Computed values

When rhombohedral HfTi4Nb2N7 (hafnium titanium niobium nitride) (space group R3m) is calculated with MACE-MPA-0 (machine-learned potential), the elastic stiffness coefficient c44 is 168.8 GPa.
When trigonal InGaAlSb3 (indium gallium aluminum antimonide) (space group P3m1) is calculated with DFT-PBEsol (remark: doubtful), the elastic stiffness coefficient c44 is 21.75 GPa, the Poisson's ratio from the Hill-averaged bulk and shear moduli is 0.340, the H_V (empirical estimate) is 2.635 GPa, the polycrystalline longitudinal elastic wave velocity v_l is 3.728 km s⁻¹, the transverse elastic wave velocity in the polycrystal is 1.836 km s⁻¹ and the elastic Debye temperature θ_D is 195.7 K.
When trigonal PbSi7C8 (space group P3m1) is calculated with MACE-MPA-0 (machine-learned potential), the elastic stiffness coefficient c44 is 107.9 GPa.
We ran rigid-ion Morse (force field) on Mn2CoO3 (space group P-3m1) (remark: doubtful: it relaxed to a cell whose proportions differ from the given one's by over 8%) and found that its elastic stiffness coefficient c44 is 80.86 GPa, its Poisson's ratio from the Hill-averaged bulk and shear moduli is 0.255, its polycrystalline longitudinal elastic wave velocity v_l is 6.533 km s⁻¹, its transverse elastic wave velocity in the polycrystal is 3.745 km s⁻¹ and its elastic Debye temperature θ_D is 566.3 K.
We ran DFT-PBE on tetragonal InAgO (indium silver oxide) (space group P4/mmm) and found that its elastic stiffness coefficient c44 is 5.01 GPa.
When cubic intermetallic HfRu (space group Pm-3m) (on the lattice of HfCo) is calculated with DFT-PBE, the elastic stiffness coefficient c44 is 108.3 GPa, the Poisson's ratio from the Hill-averaged bulk and shear moduli is 0.308, the polycrystalline longitudinal elastic wave velocity v_l is 5.521 km s⁻¹, the transverse elastic wave velocity in the polycrystal is 2.910 km s⁻¹ and the elastic Debye temperature θ_D is 385.9 K.
We ran PET-OMAD-S (machine-learned potential) on Mg2GaVP4 (space group I-4) and found that its elastic stiffness coefficient c44 is 17.68 GPa, its Poisson's ratio from the Hill-averaged bulk and shear moduli is 0.383, its polycrystalline longitudinal elastic wave velocity v_l is 5.702 km s⁻¹, its transverse elastic wave velocity in the polycrystal is 2.480 km s⁻¹ and its elastic Debye temperature θ_D is 298.1 K.
When cubic platinum (space group Fm-3m) is calculated with DFT-PBEsol, the elastic stiffness coefficient c44 is 81.09 GPa. In the lab, Pt (Fm-3m) shows a C44 of 76.5 GPa (single crystal, 300 K).
When MgZnHf2O6 (space group R3) is calculated with SevenNet-0+D3(BJ) (machine-learned potential), the elastic stiffness coefficient c44 is 53.81 GPa, the Poisson's ratio from the Hill-averaged bulk and shear moduli is 0.333, the polycrystalline longitudinal elastic wave velocity v_l is 5.518 km s⁻¹, the transverse elastic wave velocity in the polycrystal is 2.763 km s⁻¹ and the elastic Debye temperature θ_D is 408.2 K.
We ran MEAM (force field) on hexagonal intermetallic CoCu (space group P6_3/mmc) and found that its elastic stiffness coefficient c44 is 57.58 GPa, its Poisson's ratio from the Hill-averaged bulk and shear moduli is 0.345, its polycrystalline longitudinal elastic wave velocity v_l is 5.729 km s⁻¹, its transverse elastic wave velocity in the polycrystal is 2.784 km s⁻¹ and its elastic Debye temperature θ_D is 411.3 K.
When rhombohedral WCs2Br3I3 (space group R3m) is calculated with SevenNet-l3i5 (machine-learned potential), the elastic stiffness coefficient c44 is 3.18 GPa, the Poisson's ratio from the Hill-averaged bulk and shear moduli is 0.330, the polycrystalline longitudinal elastic wave velocity v_l is 1.724 km s⁻¹, the transverse elastic wave velocity in the polycrystal is 0.869 km s⁻¹ and the elastic Debye temperature θ_D is 83.69 K.
We ran PET-OMAD-S (machine-learned potential) on tetragonal ordered Cs0.5Rb0.5H (space group P4/mmm) and found that its elastic stiffness coefficient c44 is 6.27 GPa, its Poisson's ratio from the Hill-averaged bulk and shear moduli is 0.246, its polycrystalline longitudinal elastic wave velocity v_l is 2.727 km s⁻¹, its transverse elastic wave velocity in the polycrystal is 1.583 km s⁻¹ and its elastic Debye temperature θ_D is 171.1 K.
When rhombohedral ScNaF4 (scandium sodium fluoride) (space group R-3m) is calculated with SevenNet-0 (machine-learned potential), the elastic stiffness coefficient c44 is 33.45 GPa.
When trigonal WTaCN (space group P3m1) is calculated with PET-OMAD-S (machine-learned potential), the elastic stiffness coefficient c44 is 230.7 GPa, the Poisson's ratio from the Hill-averaged bulk and shear moduli is 0.248, the polycrystalline longitudinal elastic wave velocity v_l is 6.337 km s⁻¹, the transverse elastic wave velocity in the polycrystal is 3.669 km s⁻¹ and the elastic Debye temperature θ_D is 552.3 K.
We ran SevenNet-0+D3(BJ) (machine-learned potential) on rhombohedral ordered Mg0.5Cd0.5Te (space group R3m) and found that its elastic stiffness coefficient c44 is 7.56 GPa, its Poisson's ratio from the Hill-averaged bulk and shear moduli is 0.394, its polycrystalline longitudinal elastic wave velocity v_l is 3.237 km s⁻¹, its transverse elastic wave velocity in the polycrystal is 1.355 km s⁻¹ and its elastic Debye temperature θ_D is 141.2 K.
When β-cobalt monoaluminide is calculated with DFT (LDA), the elastic stiffness coefficient c44 is 158.3 GPa, the Poisson's ratio from the Hill-averaged bulk and shear moduli is 0.254, the polycrystalline longitudinal elastic wave velocity v_l is 7.578 km s⁻¹, the transverse elastic wave velocity in the polycrystal is 4.353 km s⁻¹ and the elastic Debye temperature θ_D is 647.6 K. In the lab, it shows a Debye temperature of 630 K (calorimetric, adiabatic low-temperature calorimetry).
We ran MACE-MPA-0 (machine-learned potential) on tetragonal intermetallic Ti4IrCu3 (space group P4/mmm) and found that its elastic stiffness coefficient c44 is 67.88 GPa.
When tetragonal NaAgCl2 (sodium silver chloride) (space group P4/mmm) is calculated with PET-OMat-S (machine-learned potential), the elastic stiffness coefficient c44 is 10.46 GPa.
When rhombohedral Y3AlO6 (yttrium aluminum oxide) (space group R3) is calculated with SevenNet-0 (machine-learned potential), the elastic stiffness coefficient c44 is 68.27 GPa, the Poisson's ratio from the Hill-averaged bulk and shear moduli is 0.300, the polycrystalline longitudinal elastic wave velocity v_l is 6.772 km s⁻¹, the transverse elastic wave velocity in the polycrystal is 3.617 km s⁻¹ and the elastic Debye temperature θ_D is 510.9 K.
We ran PBE+D3(BJ) on Cd2BiCl (space group R3m) and found that its elastic stiffness coefficient c44 is 2.60 GPa.
We ran GFN1-xTB (tight binding) on wurtzite gallium mononitride and found that its elastic stiffness coefficient c44 is 42.48 GPa, its Poisson's ratio from the Hill-averaged bulk and shear moduli is 0.270, its H_V (empirical estimate) is 7.989 GPa, its polycrystalline longitudinal elastic wave velocity v_l is 5.598 km s⁻¹, its transverse elastic wave velocity in the polycrystal is 3.140 km s⁻¹ and its elastic Debye temperature θ_D is 443.0 K. Experiment gives GaN (P63mc) a C44 of 101 GPa (wurtzite), a Poisson's ratio of 0.23 (biaxial strain, survey of literature data, x-ray lattice strain), a Knoop hardness of 10.8 GPa (wurtzite, 300 K), a longitudinal speed of sound of 7.799 km/s (single crystal, average of measured single-crystal elastic constants), a transverse speed of sound of 4.44 km/s (from the single-crystal elastic constants) and a Debye temperature of 653 K (single crystal, from elastic constants, average of measured single-crystal elastic constants).
When La5AlO9 (space group R3) is calculated with MACE-MPA-0 (machine-learned potential), the elastic stiffness coefficient c44 is 30.54 GPa, the Poisson's ratio from the Hill-averaged bulk and shear moduli is 0.419, the polycrystalline longitudinal elastic wave velocity v_l is 4.605 km s⁻¹, the transverse elastic wave velocity in the polycrystal is 1.722 km s⁻¹ and the elastic Debye temperature θ_D is 230.7 K.
When hexagonal TiGeC2 (space group P6_3mc) is calculated with PET-MAD-S 1.6 (machine-learned potential), the elastic stiffness coefficient c44 is 63.35 GPa.
We ran DFT-PBE on fcc aluminium and found that its elastic stiffness coefficient c44 is 37.71 GPa, its Poisson's ratio from the Hill-averaged bulk and shear moduli is 0.317, its polycrystalline longitudinal elastic wave velocity v_l is 6.783 km s⁻¹, its transverse elastic wave velocity in the polycrystal is 3.513 km s⁻¹ and its elastic Debye temperature θ_D is 459.3 K. Measurements on it find a C44 of 28 GPa (single crystal, 300 K), a Poisson's ratio of 0.345 (fcc), a longitudinal speed of sound of 6300 m/s (typical value), a transverse speed of sound of 3.146 km/s (fcc, resonant ultrasound spectroscopy) and a Debye temperature of 428 K (referred to 0 K).
We ran PET-OMat-S (machine-learned potential) on rhombohedral ordered Mg0.25Cd0.125Zn0.625S (space group R3m) and found that its elastic stiffness coefficient c44 is 21.96 GPa, its Poisson's ratio from the Hill-averaged bulk and shear moduli is 0.314, its polycrystalline longitudinal elastic wave velocity v_l is 5.194 km s⁻¹, its transverse elastic wave velocity in the polycrystal is 2.706 km s⁻¹ and its elastic Debye temperature θ_D is 323.6 K.
When tetragonal Al3AsSb2 (space group P-4m2) is calculated with PET-OMat-S (machine-learned potential), the elastic stiffness coefficient c44 is 39.99 GPa.
We ran SevenNet-l3i5 (machine-learned potential) on Ga4PAsSb2 (space group R3m) and found that its elastic stiffness coefficient c44 is 22.19 GPa, its Poisson's ratio from the Hill-averaged bulk and shear moduli is 0.287, its H_V (empirical estimate) is 3.745 GPa, its polycrystalline longitudinal elastic wave velocity v_l is 4.028 km s⁻¹, its transverse elastic wave velocity in the polycrystal is 2.203 km s⁻¹ and its elastic Debye temperature θ_D is 248.4 K.
When trigonal Hg3SSeTe (space group P3m1) is calculated with Stillinger-Weber (force field), the elastic stiffness coefficient c44 is 16.25 GPa, the Poisson's ratio from the Hill-averaged bulk and shear moduli is 0.351, the polycrystalline longitudinal elastic wave velocity v_l is 3.002 km s⁻¹, the transverse elastic wave velocity in the polycrystal is 1.437 km s⁻¹ and the elastic Debye temperature θ_D is 157.1 K.
When Cs4RhPtF12 (space group P-3m1) is calculated with DFT-PBE, the elastic stiffness coefficient c44 is 4.79 GPa and the largest atomic spin magnetic moment is 0.545 μB.
When cubic Li2PtSb (lithium platinum antimonide) (space group F-43m) is calculated with DFT (r2SCAN), the elastic stiffness coefficient c44 is 62.37 GPa and the Poisson's ratio from the Hill-averaged bulk and shear moduli is 0.334.
When MoRu2Al (space group Fm-3m) is calculated with DFT-PBEsol, the elastic stiffness coefficient c44 is 119.3 GPa, the Poisson's ratio from the Hill-averaged bulk and shear moduli is 0.338, the polycrystalline longitudinal elastic wave velocity v_l is 6.361 km s⁻¹, the transverse elastic wave velocity in the polycrystal is 3.147 km s⁻¹ and the elastic Debye temperature θ_D is 437.9 K.
We ran DFT-PBE on cubic caesium (space group Fm-3m) and found that its elastic stiffness coefficient c44 is 4.24 GPa.